DFT results

CaCl2 (Fm-3m) (on the lattice of SrCl2) was studied in PBE, where its static dielectric constant equals 27.9. Measurements on unstrained CaCl2 (deformed rutile, Pnnm) find a static permittivity of 10.5.
Within GW (G₀W₀@PBE), ZnTe (F-43m) is found to have a computed Eg (direct) of 1.741 eV. Experiment gives it a band gap of 2.26 eV (298 K).
Within r²SCAN, SrPbTi2O6 (P4mm) is found to have an E_form of -3.03 eV/atom.
Within LDA, 4H-zinc sulfide (-0.75% isotropic strain within the (0001) plane) is found to have an electron effective mass m* of 0.17 m_e. In the lab, unstrained ZnS (hexagonal (C6v)) shows an electron mass of 0.28 m_e (single crystal).
Within GFN1-xTB (tight binding), 8H-silicon carbide (+3% isotropic strain within the (0001) plane) is found to have a computed bandgap of 2.07 eV. Measurements on unstrained SiC (8-layer polytype, P63mc) find a band gap of 2.8 eV (optical).
SrIn2Ag (P4/mmm, no. 123) was studied in PET-OMat-S (machine-learned potential), where its average volume per atom equals 26.5 A^3/atom.
Cd4S3Se (P3m1, no. 156) was studied in HSE06, where its computed bandgap equals 1.82 eV.
Within HSE06@PBE, GaAlAs2 (Cm) (+0.8% biaxial strain in the (100) plane) is found to have a computed Eg (direct) of 1.566 eV.
Within MACE-MPA-0 (machine-learned potential), Mn6ZnGeC2 (P4/mmm) is found to have an average volume per atom of 11.5 A^3/atom.
Within GW (G₀W₀@LDA), Rb2Te (rubidium telluride) (P63/mmc, no. 194) (at a pressure of 6 GPa) is found to have a computed bandgap of 3.38 eV. Experiment gives Rb2Te (phase not stated) at ambient pressure a band gap of 3.3 eV.
CuIn2 (P-3m1, no. 164) was studied in PBEsol, where its DOS within ~0.2 eV of EF equals 0.331 states/eV per atom and its mean carrier speed at the Fermi energy equals 11.16 10⁵ m/s.
Within r²SCAN, WNi (P4/mmm, no. 123) (-1.6% isotropic strain within the (001) plane) (remark: without LO-TO splitting) is found to have a highest-frequency Γ mode without LO–TO splitting of 241 cm^-1.
Within PBE, ReB4 (rhenium tetraboride) (Immm, no. 71) (+1.5% isotropic strain within the (010) plane) is found to have a DOS within ~0.2 eV of EF of 0.217 states/eV per atom, a total energy per atom referenced to zero strain of 7.821 meV atom⁻¹ and an avg. in-plane stress (+ = tension) of 10.23 GPa.
Cu3TeS3Cl (R3m, no. 160) was studied in HSE06, where its computed bandgap equals 1.77 eV.
L10 NiFe (under biaxial strain of +3% in the (110) plane, other dimensions fixed) was studied in PBEsol, where its DOS within ~0.2 eV of EF equals 0.647 states/eV per atom, its mean carrier speed at the Fermi energy equals 4.544 10⁵ m/s, its spin polarization ratio near the Fermi energy equals -41.47 %, its maximum atom-resolved spin moment equals 2.654 μB and its avg. in-plane stress (+ = tension) equals 11.76 GPa. When unstrained Fe0.5Ni0.5 (alloy, Fm-3m) is measured, the ordered moment is 2.54 μB (single crystal, for Fe, 300 K, disordered, neutron scattering).
Within PET-MAD-S 1.6 (machine-learned potential), rock-salt strontium sulfide (Fm-3m, no. 225) is found to have an average volume per atom of 27.7 A^3/atom. When it is measured, the volume is 27.14 Å³/atom (diffraction).